First-principles data

crystal & space group & theory & remark & volume [Å³ per atom] & experimental value \\
\hline
Sr$_{2}$Au$_{2}$Ge$_{3}$ & Cmcm, No. 63 & DFT (r2SCAN) & - & 23.0 & - \\
MoCoNi2 & Cmcm & DFT (r2SCAN) & - & 11.4 & - \\
ordered Cs$_{0.25}$K$_{0.75}$AgF$_{3}$ & P422, No. 89 & SevenNet-l3i5 (machine-learned potential) & - & 17.3 & - \\
Cs2PbCl6 & P-3m1 & SevenNet-l3i5 (machine-learned potential) & doubtful: it relaxed to a cell whose proportions differ from the given one's by over 8% & 38.0 & Cs2PbCl6 (Fm-3m): volume 31.38 Å³/atom (diffraction) \\
MgCo$_{2}$O$_{3}$ & Immm, No. 71 & DFT-PBEsol & not the ground state & 9.2 & - \\
Li$_{4}$Nb$_{4}$S$_{7}$O & Cm, No. 8 & DFT (r2SCAN) & - & 15.1 & - \\
samarium oxide fluoride (SmOF) & R-3m, No. 166 & DFT-PBEsol & - & 13.9 & - \\
Nb$_{2}$TiVS$_{5}$O$_{3}$ & Cm, No. 8 & DFT (r2SCAN) & - & 17.2 & - \\
Ba$_{2}$NiSbO$_{6}$ & Fm-3m, No. 225 & PET-OMAD-S (machine-learned potential) & - & 12.8 & - \\
ordered La$_{2}$Ni$_{3}$PtSi$_{0.5}$Ge$_{3.5}$ & I-42m, No. 121 & SevenNet-0 (machine-learned potential) & - & 17.8 & - \\
alpha-CTa2 & P-3m1 & PET-MAD-S 1.6 (machine-learned potential) & - & 13.8 & volume 13.77 Å³/atom (293 K, diffraction) \\
Zr3SiN & Cmcm & PET-MAD-S 1.6 (machine-learned potential) & - & 16.7 & - \\